Calculated properties

crystal; space group; case; functional; remark; result; experiment
gas-phase dissociation Mo(iPr)F5⁺ (in loosely held pieces) → Mo(iPr)F4 + F⁺; -; -; ωB97M-V//ωB97X-D3(BJ); "not checked against measurements; DFT may falsely share the charge between the ion's pieces"; dissociation energy at 0 K 12.98 eV; -
Zr5CuBi3; #193; -; DFT-r2SCAN; -; "lattice constant a 8.780 Å; lattice constant c 5.905 Å"; a = 8.871, c = 6.025 Å (293 K, diffraction)
an O vacancy near the interface of amorphous SiO2 on amorphous InGaZnO4 (model 2); -; 6.4 Å into the amorphous InGaZnO4 from interface 2, total charge 0, reaction: the O vacancy + H2 → 2 H on its cations; HISS; "one path at one site in one model; an end point may not be fully relaxed; more than one step, with one saddle converged; not checked against measurements"; reverse barrier 1.17 eV; -
free-standing pristine monolayer GaS; -; -; HSE06+rVV10 on r2SCAN+rVV10 geometries; -; "highest filled level relative to the vacuum -6.94 eV; lowest empty level relative to the vacuum -3.62 eV"; -
amorphous organosilicate dielectric (SiCOH) containing one -CH3 group per silicon atom (simulated as Si22C22O33H66); -; reaction Si-O + NH3 → Si-NH2 + H-O of one molecule with one Si-O bond, one typical bond, r = 1.62 Å, θ(Si–O–Si) = 150°, nearest neighbors of attacked Si: 3 O and 1 C, of leaving O: 2 Si; r2SCAN on r2SCAN+rVV10 geometries; "the same calculation in r2SCAN+rVV10 missed its lab check on reaction energies; the glass is a bond-switching model"; reaction energy (from the free gas and the empty glass, negative if favourable) 0.51 eV; -
LaRu3B2; #191; structure optimized with r2SCAN; DFT-HSE06; -; mean Fermi velocity 5.16 ×10⁵ m/s; -
Hf(NEtMe)4 adsorbed on α-quartz SiO2(0001) with 9.7 geminal silanols per nm²; -; intact molecule, surface coverage 0.70 nm^-2; rev-vdW-DF2//r2SCAN+rVV10; "the same calculation in r2SCAN+rVV10 missed its lab check; at best metastable, as a reacted form is lower in r2SCAN+rVV10"; adsorption energy (negative if bound) -0.63 eV; -
a-In–Ga–Zn–O with cation ratio In:Ga:Zn = 1:1:2; -; "Ga atom (neighbours O at 1.85, 1.85, 1.88 and 1.89 Å; nearest metal Ga at 2.74 Å; 5.07 Å from the defect) at an O vacancy (charge +1; the missing O was bonded to 1 In, 1 Ga and 2 Zn; nearest metals In at 1.8 Å, Zn at 2.4 Å, Zn at 2.4 Å, Ga at 2.7 Å and Zn at 3.4 Å)"; LAK on r2SCAN geometries; "not checked against measurements; a learned potential made the glass; the isotropic part lacks core polarization; this form is never the stable one in HSE06"; "isotropic ⁶⁹Ga hyperfine coupling 43.2 MHz; principal ⁶⁹Ga hyperfine value (smallest in size) 39.3 MHz; principal ⁶⁹Ga hyperfine value (middle in size) 39.8 MHz; principal ⁶⁹Ga hyperfine value (largest in size) 50.4 MHz"; -
β-Si3N4(0001) (NH2: 6.0 nm⁻², NH: 6.0 nm⁻²); -; gain peak (mostly the antisymmetric N-H stretch of weakly hydrogen-bonded NH2 bonded to Si) in the infrared difference spectrum (after less before, reacting groups only, field normal to the surface, 20 cm-1 line width) of the step N-H* + SiMe3Cl → N-SiMe2Cl* + CH4, simulation cell of 1.5 nm²; r2SCAN+rVV10; "such values missed their lab check in r2SCAN+rVV10; the product may have lower forms"; harmonic wavenumber 3583 cm-1; -
oxygen vacancy, low-density amorphous InGaZnO4, 5.24 g/cc; -; number of atoms: 168, sample index: 6; DD-PBE0 + transition-state theory with r2SCAN prefactors; "a learned potential made the glass; not checked against measurements; corrected for the glass's own relaxation"; "log10 of the defect's diffusivity in cm²/s (charge +2, at 100 °C) -25.3; log10 of the defect's diffusivity in cm²/s (charge +2, at 200 °C) -19.8; log10 of the defect's diffusivity in cm²/s (charge +2, at 300 °C) -16.3; log10 of the defect's diffusivity in cm²/s (charge +2, at 400 °C) -13.9"; -
O⁻ production by DEA to gas-phase CrO2H2 with Cr(O)H2 as the neutral fragment; -; -; CCSD(T)//ωB97X-D3(BJ); "not checked against measurements; some of this molecule's thresholds have a large triples correction; spin-contaminated"; thermochemical threshold energy at 0 K 3.98 eV; -
Ge(001)-(2×1), bare except at the reaction site; -; "reaction SiH3* → SiH2* + H* (decomposition of an adsorbed fragment; the group's H moves to a surface Ge atom that is bonded to its site, and its Si atom bonds to a surface Ge atom that is bonded to its site) at neighbouring atoms of two dimers in one row (Ge-SiH3 and Ge-H), surface supercell of 2.56 nm²"; r2SCAN+rVV10; "not checked against measurements; a state with two lone dangling bonds may have a lower, spin-polarized form"; reaction energy 0.07 eV; -
free-standing HfO2 slab (parent phase: monoclinic P21/c, orientation: (-111), cation layers: 6); -; clean surfaces, 2 Sm substituting for Hf and 1 O vacancy per 44 Å² cell, dopants in the subsurface (second) cation layer; LDA on r2SCAN+rVV10 geometries; the same calculation in r2SCAN+rVV10 missed its lab check; segregation energy from the film's middle (negative if favorable) -0.434 eV per Sm; -
cubic BP; -; N incorporated on the P sublattice, N_defect = 1E+20 cm-3, zero defect charge; HSE06 (partly with r2SCAN force constants) + T-matrix and Boltzmann transport; the same calculation in r2SCAN missed its lab check; "lattice thermal conductivity at 300 K (with only the defect's mass change) 419 W/(m K); lattice thermal conductivity at 300 K (with only the defect's force-constant change) 446 W/(m K)"; -
monoclinic (P21/c) HfO2 with Lu on 12.5% of the cation sites and Ta on 12.5% of the cation sites; -; stress-free, one quasi-random Hf24Lu4Ta4O64 cell; r2SCAN+rVV10; -; "density 10.181 g/cm³; effective polar phonon frequency 339 cm-1"; -
Si(001)-(2×1):H; -; reaction SiHCl(g) + H* → SiH2Cl* (insertion in a surface bond) at a surface Si atom, surface supercell of 2.36 nm²; rev-vdW-DF2//r2SCAN+rVV10; not checked against measurements; "adsorption energy before reaction (negative if bound) -0.81 eV; reaction energy (from the separated reactants to the product) -2.25 eV"; -
TiO2 etching in water (cluster Ti(OH)3-OTi(OH)3, Ti-O bond broken by 2 HF); -; explicit solvation by 3 extra waters, 1 molar etchant in preassociated form, bond from metal to entering group formed first; ωB97M-V/C-PCM//B3LYP-D4; "this method missed its lab check; the change with temperature is unreliable; the metal has fewer neighbors than in many solids, so may react far more easily than its film; the metal may hold too few waters; ωB97M-V's barriers on metals are below measured ones; forms with a further bridge, which can be much lower, were left out"; log10 of the Eyring rate per bond in s⁻¹ (80 °C, 1 mol/L of preassociated etchant) 3.5; -
amorphous In-Ga-Zn oxide (In:Ga:Zn = 4:1:1); -; O atom (bonded to 2 In, 1 Ga and 1 Zn at 1.83 to 2.27 Å), defect-free, quenched sample 1; DFT-r2SCAN; "such values missed their lab check; a learned potential made the glass; the sign means little, as η is near 1"; "quadrupole coupling C_Q of ¹⁷O -2.87 MHz; field-gradient asymmetry η 0.95"; -
interstitial H in amorphous In-Ga-Zn oxide (In:Ga:Zn = 1:3:2); -; 168-atom sample no. 7, Fermi level at the conduction band minimum, against ½H2; HISS; "a learned potential made the glass; the activation energy is too high, to judge by measurements"; lowest formation energy plus long-range migration barrier (charge +1) 1.17 eV; -
an O vacancy holding one H in amorphous In2O3; -; mean over sites; DFT-r2SCAN; "a learned potential made the glass; not checked against measurements"; "reaction energy per H of filling the vacancy from H2 gas (negative if favourable) (charge 0 when empty and +1 when filled, Fermi level at the conduction band minimum) -0.88 eV; reaction energy per H of filling the vacancy from H2 gas (negative if favourable) (charge +2 when empty and +1 when filled, Fermi level at the conduction band minimum) 0.36 eV"; -
reactant complex of the gas-phase reaction MoH2Cp2 + Si(OH)(OSiH3)3 → MoH(OSi(OSiH3)3)Cp2 + H2; -; "singlet; second reactant: a molecular model of a lone silanol; surface modeled: silica"; ωB97M-V//ωB97X-D3(BJ); not checked against measurements; enthalpy at 298 K relative to the separated reactants -49.5 kJ/mol; -
m-HfO2; -; P incorporated on the O sublattice, mean over crystal directions, 1×10²⁰ cm⁻³ defects of net charge +5, phosphorus displaced on relaxation to a quasi-interstitial position by the empty threefold oxygen site, scattering by free electrons and holes omitted; PBEsol (partly with r2SCAN force constants) + T-matrix and Boltzmann transport; "the same calculation in r2SCAN missed its lab check on dopants that give free carriers; the defect's scattering is probably a little low; the host's anharmonic force constants fit less well than usual"; "reduction of the lattice thermal conductivity at 300 K 34 %; added thermal resistivity at 300 K 39 m K/kW"; -
gaseous TaCpCl4; -; name: tetrachloro(cyclopentadienyl)tantalum; binary-encounter-Bethe (BEB) theory on Hartree-Fock orbitals with an ωB97M-V threshold; "not checked against measurements; Hartree-Fock's electronic state may differ from DFT's"; "peak total electron-impact ionization cross section 25.9 Å²; electron energy at the peak of the ionization cross section 73 eV"; -
supported Cu_2 cluster on a single layer of MoTe2; -; most stable configuration found, no reaction with the surface; DFT-PBEsol; the same calculation in r2SCAN+rVV10 missed its lab check; "binding energy per atom against isolated adatoms (positive if bound) 0.35 eV; energy to detach one atom as an isolated adatom 0.70 eV; energy per atom relative to the bulk metal 1.98 eV; binding energy per atom against free atoms (positive if bound) 2.10 eV"; -